r2SCAN run on SrCaLaN2 (P3m1) finished: calculated Eg = 0.00 eV
r2SCAN run on Sr₂Nb₂O₇ (Ima2, orthorhombic) finished: magnetic moment = 0.00 μB per atom
PBEsol run on sudburyite (PdSb) (P63/mmc) finished: electron-phonon resistivity at 300 K along the direction of highest conductivity = 13.70 μΩ-cm, ratio of the largest to the smallest principal resistivity = 1.15, electron-phonon resistivity at 77 K in the Ziman approximation = 3.03 μΩ-cm, phonon-limited TCR at 300 K = 0.34 % per K, Drude scattering time τ at 300 K = 7.5 fs, unscreened plasma energy ħω_p calculated with the PBEsol functional = 6.77 eV
r2SCAN+rVV10 run on Ga₂Sb₂Te₅ (P3m1, trigonal) finished: formation enthalpy = -0.24 eV/atom
PBEsol run on Li₂Pt₂ZnGe₂ (Pmm2, orthorhombic) finished: formation enthalpy = -0.53 eV/atom
r2SCAN run on ZrP (R3m, rhombohedral) finished: room-temperature resistivity = 38.4 μΩ-cm
r2SCAN+rVV10 run on LiSrLaCl6 (P3) finished: static εr = 13.1
PBEsol, from the optical spectrum run on CaPt₂Al₂ (I4/mmm, tetragonal), wavelength: 633, thickness: 10 finished: plasma frequency ωp of the free electrons = 5.95 eV
G0W0 with spin-orbit coupling run on Cs₂NbOBr₅ (I4mm, tetragonal) finished: calculated Eg = 3.51 eV
r2SCAN+rVV10 run on MnH₃AsO₆ (P1, triclinic) finished: atomic volume = 8.7 Å³ per atom
r2SCAN, of the electrons alone, at long wavelengths run on K2MoO4 (Pnma) finished: refraction index = 1.598, birefringence δ = 0.015
linear response in PBEsol run on RaAu (Fm3̄m, cubic) finished: electron-phonon coupling parameter λel-ph = 0.27
LDA run on Cs₂K₄Au₃S₂ (Immm, orthorhombic) finished: D_calc = 5.31 g/cm3, density of states at the Fermi energy = 0.12 per eV per atom
HSE06 run on IrPS (Pmn2₁, orthorhombic) finished: calculated smallest direct gap = 2.44 eV
r2SCAN run on Rb₂HfI₄Br₂ (I4/mmm, tetragonal) finished: optical permittivity ε_opt = 3.56, lowest Γ-point optical vibrational wavenumber = -25 cm^-1, highest zone-centre phonon wavenumber with the longitudinal-optical (LO) correction = 227 cm^-1
HSE06 run on Ra₃BaI₈ (Pm3̄m, cubic) finished: calculated smallest direct gap = 4.60 eV
r2SCAN+D4 run on (NO₂)BrF₆ (P2/m, monoclinic) finished: magnetic moment = 0.00 μB per atom
r2SCAN run on Hf2Ge2SbTe (P4mm) finished: magnetic moment = 0.00 μB per atom
r2SCAN run on HgZn₂F₆ (P3̄1m, trigonal) finished: magnetic moment = 0.00 μB per atom
r2SCAN run on Na₃AgCl₄ (Pm3̄m, cubic) finished: D_calc = 3.04 g/cm3, energy relative to the most stable decomposition products = 0 meV atom⁻¹, atomization energy per atom = 3.15 eV/atom
r2SCAN+rVV10 run on MoO₃ (R3c, rhombohedral) finished: calculated smallest direct gap = 2.95 eV; vs measured: MoO3 (orthorhombic alpha-MoO3, Pnma): smallest direct gap = 3.2 eV (nanostructure, diffuse reflectance spectroscopy)
strained cells' stresses (r2SCAN+rVV10) run on trigonal Cs₃Bi₂Br₉, temperature: 300, bands: hse06, carriers: holes, doping: 19 finished: longitudinal elastic modulus (AMSET input) = 27 GPa
rev-vdW-DF2 run on Hf2SeBr5 (Amm2) finished: formation enthalpy = -1.32 eV/atom
r2SCAN run on Sc2Hf3Ti7N12 (P-3m1) finished: D_calc = 7.57 g/cm3, energy relative to the most stable decomposition products = 36 meV atom⁻¹, atomization energy per atom = 6.85 eV/atom, density of states at the Fermi energy = 0.33 per eV per atom